According to AM05, RhCoMnHf [F-43m, #216] has a net moment of 1.22 μB per atom.
At the PBEsol level, HgLi2SiS3Se [Cc, #9] shows a volume of 21.4 Å³ per atom.
According to r2SCAN+rVV10, Cu3K2RbP2 [R-3m, #166] (under uniaxial strain of +0.75% in the [11-20] direction) has a hole mass (harmonic mean over directions) of 0.748 m_e, an energy relative to the unstrained cell of 0.137 meV/atom and a uniaxial stress, positive in tension of 0.254 GPa.
According to r2SCAN, TaLuO4 [Cmc21, #36] (under uniaxial strain of +2% in the [001] direction) has a volume of 13.2 Å³ per atom. In experiments on unstrained TaLuO4 (P2/c), the volume is 11.92 Å³/atom (diffraction).